fcc Au, biaxial ε∥ = -1.5%, (111) plane
functional: HSEsol
density of states N(E) averaged over approximately EF ± 0.2 eV: 0.230 states/eV per atom
average electron speed at the Fermi level: 16.62 10⁵ m/s

tetragonal ordered Sn0.1Ge0.3Si0.6 [I-4m2, No. 119]
functional: MS1
formation energy per atom: 0.09 eV/atom

trigonal Hf3SSeTe4 [P3m1, No. 156], 4 GPa
functional: MN15-L
density of states N(E) averaged over approximately EF ± 0.2 eV: 0.206 states/eV per atom

Hf2TlC MAX phase, under uniaxial strain of +3% in the [0001] direction, other dimensions fixed
functional: r²SCAN
average nearest-neighbour interatomic distance: 2.509 Å
minimum first-shell distance around Hf: 2.274 Å
d_max from Hf to its first coordination shell: 2.274 Å

LiTaO2 [P63/mmc]
functional: DFT-LDA
compression modulus: 184 GPa

orthorhombic ordered CoZnSn0.5Ge0.5 [Amm2, No. 38]
functional: r²SCAN
density of states N(E) averaged over approximately EF ± 0.2 eV: 0.602 states/eV per atom

orthorhombic VTe [Cmcm, No. 63], biaxial ε∥ = -2%, (001) plane
functional: GGA-PBEsol
volume: 20.6 Å³/atom
expt.: unstrained VTe (P63/mmc): volume 20.61 Å³/atom (diffraction)

4H-ZnS [P63mc], started as P63mc
functional: HSE
calculated band gap Eg: 3.42 eV
expt.: band gap 3.85 eV (4H)

IrPdNi4Ge4Si2 [I4mm], +1.6% biaxial strain in the (100) plane
functional: GGA-PBEsol
density of states N(E) averaged over approximately EF ± 0.4 eV: 0.490 states/eV per atom
total energy per atom referenced to zero strain: 5.577 meV per atom
direction-averaged in-plane stress σip (positive for tension): 4.037 GPa

monoclinic Sn2Sb3O10 [C2/m, No. 12]
functional: DFT-LDA
remark: doubtful: it includes the strain energy of another functional's geometry
formation energy per atom: -1.63 eV/atom

L12 PtNi3
functional: optB86b-vdW
magnetization M: 0.57 μB/atom
expt.: saturation moment per atom 0.38 μB (Cu3Au type (L1_2), ordered, annealed, ordered; extrapolated to 0 K)

hexagonal Sn4SiC3 [P-6m2, No. 187]
functional: DFT-LDA
remark: doubtful
density of states N(E) averaged over approximately EF ± 0.2 eV: 0.346 states/eV per atom

triclinic C22H12N2O2S [P-1, No. 2], 4 GPa
functional: rVV10
volume: 8.5 Å³/atom
expt.: C22H12N2O2S (P-1) at ambient pressure: volume 10.21 Å³/atom (173 K, diffraction)

rhombohedral Cu2RhCl6 [R-3, No. 148]
functional: r2SCAN+D3(BJ)
volume: 20.7 Å³/atom

Zr3Rh [Pm-3n]
functional: DFT-LDA
density of states N(E) averaged over approximately EF ± 0.2 eV: 1.186 states/eV per atom

Ru3Ir2Co7 [P3m1]
functional: GGA-PBEsol
formation energy per atom: 0.10 eV/atom

tetragonal V4Mn [I4/m, No. 87]
functional: DFT-LDA
density of states N(E) averaged over approximately EF ± 0.2 eV: 1.097 states/eV per atom

orthorhombic Mn3Fe2Ni2 [Imm2, No. 44]
functional: HSE
density of states N(E) averaged over approximately EF ± 0.2 eV: 0.280 states/eV per atom
degree of spin polarisation around EF: -26.12 %
highest spin magnetic moment among all atomic sites: 3.753 μB

tetragonal FeSbO4 [I41md, No. 109], biaxial ε∥ = +1.2%, (001) plane
functional: r²SCAN
volume: 11.2 Å³/atom

Y2SnTe4 [P1], P1 order
functional: PET-OMAD-S (machine-learned potential)
formation energy per atom: -1.06 eV/atom

tetragonal Ca2NiN2 [I4/mmm, No. 139], strained +1.2% in shear between [001] and [110]
functional: r²SCAN
highest spin magnetic moment among all atomic sites: 1.073 μB
total energy per atom referenced to zero strain: 0.250 meV per atom
shear stress σs: 0.436 GPa

orthorhombic SnBi3O7 [C2221, No. 20]
functional: MACE-MPA-0 (machine-learned potential)
lowest zone-center optical phonon frequency (negative if imaginary): -37.11 cm⁻¹

monoclinic C4H8Cl2N8Zn [P21/c, No. 14], 6 GPa
functional: r2SCAN+rVV10
mh* (harmonic average over directions): 5.548 m_e

rhombohedral Ca4Zn2Al [R-3m, No. 166]
functional: HSE
volume: 29.1 Å³/atom